Simulation summary

Q: What does r²SCAN+U give for CrHf(BO₃)₂ (P1̄, No. 2)?
A: The computed Eg (direct) is 1.77 eV.

Q: What does HSE06 hybrid DFT give for FeNbO₄ (iron niobium oxide) (Pnc2, No. 30)?
A: The computed Eg (direct) is 3.67 eV.
In the lab, FeNbO4 (alloy, Pbcn) shows a band gap of 2.08 eV (photoelectrochemical spectral response).

Q: What does HSE06 hybrid DFT give for KAgF₂ (potassium silver fluoride) (I4₁/amd, No. 141)?
A: The computed Eg (direct) is 3.93 eV.

Task: estimate the DFT (PBE) result for BeC2N4H2 (I-4).
Answer: computed Eg (direct) 4.14 eV

Q: What does HSE06 hybrid DFT give for Bi₂Cd₂Zr₃S₁₁ (bismuth cadmium zirconium sulfide) (P3̄m1, No. 164)?
A: The computed Eg (direct) is 1.74 eV.

Task: estimate the r²SCANh result for Au₃In(CN)₆ (P3̄1m, No. 162).
Answer: computed Eg (direct) 3.04 eV, computed band gap in the presence of spin-orbit coupling 2.74 eV, density ρ 4.46 g/cm^3 and E_compound − E_competing phases 321 meV/atom

Task: estimate the HSE06 hybrid DFT result for PdICl (P2₁/c, No. 14).
Answer: computed Eg (direct) 1.68 eV

Task: estimate the HSE06 hybrid DFT result for CsHgSbTe3 (P21/m).
Answer: computed Eg (direct) 1.65 eV

Q: What does HSEsol give for AgBrCl (C2/m)?
A: The computed Eg (direct) is 2.50 eV, the density ρ is 5.03 g/cm^3 and the E_compound − E_competing phases is 16 meV/atom.

Q: What does HSE06 hybrid DFT give for K3VO4 (I-42m)?
A: The computed Eg (direct) is 5.55 eV.

Q: What does r²SCANh give for BeWN₂ (beryllium tungsten nitride) (Pbca, No. 61)?
A: The computed Eg (direct) is 2.29 eV and the density ρ is 10.32 g/cm^3.

Task: estimate the r²SCAN+U+rVV10 result for WCl₅ (tungsten chloride) (C2/c, No. 15).
Answer: computed Eg (direct) 0.96 eV

Q: What does r2SCAN meta-GGA give for NiFe₂VO₆ (nickel iron vanadium oxide) (Pc, No. 7)?
A: The computed Eg (direct) is 0.48 eV.

Q: What does HSE06 hybrid DFT give for NiF₂ (nickel fluoride) (R3̄m, No. 166)?
A: The computed Eg (direct) is 6.29 eV.
In experiments on NiF2 (P42/mnm), the band gap is 9.0 eV.

Task: estimate the HSE06 hybrid DFT result for NaPH₂ (I4̄, No. 82).
Answer: computed Eg (direct) 3.45 eV

Task: estimate the HSE06 hybrid DFT result for Ca₂PN₃ (Cmce, No. 64).
Answer: computed Eg (direct) 3.94 eV